Calculated properties

rev-vdW-DF2 gives TiSi in P4/mmm, No. 123 (lattice parameters set to TiAl values) (remark: without LO-TO splitting) a highest optical phonon frequency at Γ of 268 1/cm.
PBEsol gives scheelite SrWO4 in I41/a, No. 88 (uniaxially strained by +1.6% along [110]) (remark: without LO-TO splitting) a highest optical phonon frequency at Γ of 913 1/cm. Measurements on unstrained SrWO4 (I41/a) find a highest zone-centre phonon of 921 cm⁻¹ (room-temperature Raman scattering).
PET-OMAD-S (machine-learned potential) predicts that ScAlN2 in R-3m (remark: without LO-TO splitting) has a highest optical phonon frequency at Γ of 675 1/cm.
PBE0 predicts that ordered Cd0.25Zn0.75Te in R3m, No. 160 (uniaxially strained by +4.5% along [11-20]) has a calculated electronic band gap of 2.4 eV.
PBEsol predicts that Cd4SnTe5 in R-3m, No. 166 has a bulk elastic modulus of 54 GPa.
r²SCAN+D3(BJ) gives AsSbOS2 in P4/nmm, No. 129 a lowest ω_opt(Γ) (< 0 if imaginary) of -246.3 1/cm.
r²SCAN+rVV10 gives AcZn2PN4 in I-42m an enthalpy of formation of -0.9 eV/atom.
r2SCAN predicts that PbSiC in Cm, No. 8 has a mass per unit volume of 6.083 g cm⁻³, a mean nearest-neighbour (NN) spacing of 2.037 Å, a unit-cell parameter a of 11.21 Å, a unit-cell parameter b of 3.164 Å, a length of lattice vector c of 8.123 Å and a Pb-site bond distance averaged over the first neighbor shell of 2.995 Å.